Simulation summary

When triclinic AuPSSe (space group P1) is calculated with HSE12, the calculated electronic band gap is 0.7 eV.
When hexagonal AuLiTe (space group P6₃mc) is calculated with DFT (PBEsol), the heat of formation is -0.5 eV per atom.
When orthorhombic Ge₂LaSi₃ (space group Imm2) is calculated with vdW-DF-cx (remark: doubtful: it includes the strain energy of another functional's geometry), the energy of mixing ΔE_mix (reference states: LaGe₅ and LaSi₅, both in space group Immm) is 40.07 meV/atom.
We ran r2SCAN+rVV10 on rhombohedral Br₆Mo (space group R3̄) and found that its calculated electronic band gap is 0.4 eV.
When tetragonal GeS₂ (space group I4̄2d) is calculated with DFT-LDA (remark: doubtful: it relaxed to a cell whose proportions differ from the given one's by over 8%), the V/N is 22 A^3/atom. When GeS2 (I-42d) is measured, the volume is 22.88 Å³/atom (diffraction).
When triclinic Ca₃GeSn₂Te₆ (space group P1) is calculated with optB88-vdW, the V/N is 33 A^3/atom.
We ran DFT (PBEsol) on monoclinic KNaS₄ScY (space group P2/m) and found that its lowest q = 0 optical phonon frequency ν_opt (minus sign if imaginary) is 91.29 cm⁻¹, its mean high-frequency relative permittivity is 5.583 and its polarization-averaged long-wavelength refractive index is 2.363.
When CsAgPtF6 (space group P312) is calculated with PET-MAD-S 1.6+D3(BJ) (machine-learned potential), the heat of formation is -1.9 eV per atom.